Within r2SCAN+rVV10, HoSiS3 in R-3 is found to have a volume of 23.3 Å³/atom. MgPt in P4/mmm (spin-unpolarized) was studied in r2SCAN, where its shear modulus equals 67 GPa and its Young's modulus equals 172 GPa. Within r2SCAN+rVV10, RbFe2Br2F5 in I4/mmm is found to have a theoretical least direct gap of 1.62 eV. Hg3SeS3 in P1 was studied in r2SCAN+rVV10, where its volume equals 24.4 Å³/atom. KNaMn2O4 in C2/m was studied in r2SCAN+rVV10, where its theoretical least direct gap equals 2.16 eV. GaAlO3 in R-3 was studied in an optimally tuned hybrid with spin-orbit coupling, where its theoretical band gap equals 7.22 eV. In the lab, GaAlO3 (alloy, R-3c) shows a band gap of 6.45 eV (film, XPS energy-loss onset). Sr2NiRhO6 in C2/m was studied in r2SCAN+U, where its volume equals 12.7 Å³/atom. Within r2SCAN+U+rVV10, TlNiCl3 in Pnma is found to have a magnetic moment of 0.00 μB/atom.